Simulation summary

With hybrid DFT (HSE06), we obtain for Cd₃₁RuSe₃₂ (space group P1) a calculated band gap of 0.52 eV.
Calculations on Sm₂Ta₃O₈S₂ (space group Pbam) with DFT (r2SCAN) (remark: 4f levels left out) yield a calculated band gap of 0.51 eV.
Calculations on Sr2MgGa3 (space group Cm) with hybrid DFT (HSE06) yield a calculated band gap of 0.00 eV.
With hybrid DFT (HSE06), we obtain for MgAl2H8 (space group P-3m1) a calculated band gap of 5.75 eV.
With HSE06 with spin-orbit coupling, we obtain for BaAu₃Bi₃ (space group P6₃/m) a calculated band gap of 0.00 eV.
With hybrid DFT (HSE06), we obtain for SrZn2As2 (space group P-3m1) a calculated band gap of 1.19 eV.
With hybrid DFT (HSE06), we obtain for MnAs4 (space group C2/m) a calculated band gap of 0.00 eV.
With hybrid DFT (HSE06), we obtain for Sr₂PdO₃ (space group Immm) a calculated band gap of 2.04 eV.
Calculations on Sr2GeSe4 (space group P21/m) with hybrid DFT (HSE06) yield a calculated band gap of 2.25 eV. When Sr2GeSe4 (Ama2) is measured, the band gap is 2.0 eV (optical).
With hybrid DFT (HSE06), we obtain for ordered Hg₀.₈Zn₀.₂S (space group R3m) a calculated band gap of 0.70 eV.
With DFT (r2SCAN), we obtain for W₃Mn₃B₄ (space group Amm2) a calculated band gap of 0.00 eV.
Calculations on YWO₄ (space group Cmmm) with r²SCAN+U yield a calculated band gap of 1.90 eV.
With hybrid DFT (HSE06), we obtain for Sb3Te (space group Cmcm) a calculated band gap of 0.00 eV.
Calculations on chalcopyrite AgGaS2 (space group I-42d) with HSE06+D3 yield a calculated band gap of 2.36 eV. Measurements on it find a band gap of 2.73 eV.
Calculations on BaBiO(BO3) (space group Pnma) with DD-r²SCANH with spin-orbit coupling yield a calculated band gap of 5.81 eV.
With hybrid DFT (HSE06), we obtain for Ag₂CdSiTe₂Se₂ (space group C2) a calculated band gap of 1.33 eV.